Compound  Symmetry  Functional  Atomic volume [Å3/atom]  measured
Ti6Sn2Si  P-62m, No. 189  r2SCAN meta-GGA  18  -
KCo2PdCl8  P-1, No. 2  r2SCAN+U+rVV10  24  -
CrRh3  Pmmn, No. 59  r2SCAN meta-GGA  14  -
Na6MnF12  P-1, No. 2  r2SCAN+U  13  -
Ta6CoGa2  P-62m  r2SCAN meta-GGA  16  -
BiCdS2Cl  Pnma  r2SCAN meta-GGA  24  volume 23.76 Å³/atom (293 K, diffraction)
Tl2CuBr4  P4/mmm, No. 123  r2SCAN+rVV10  33  -
C2H20CuLi2N6O22P6  P-1, No. 2  r2SCAN+U+rVV10  10  -
YRh2Al9  I41/amd, No. 141  r2SCAN meta-GGA  16  -
KEu(SeO4)2  P-1, No. 2  r2SCAN meta-GGA  15  -
Fe3Au2  I4/mmm, No. 139  r2SCAN meta-GGA  14  -
La2MnPt4Sn3  P-4m2  r2SCAN meta-GGA  22  -
tetraphosphorus nonaoxide (P4O9)  R-3c, No. 167  r2SCAN+rVV10  12  -
YSi4B18C  C2/m, No. 12  r2SCAN meta-GGA  10  -
Sc2MgRh4Ga  P4/mmm, No. 123  r2SCAN meta-GGA  15  -
FeHPO4  Pnma, No. 62  r2SCAN+U  10  -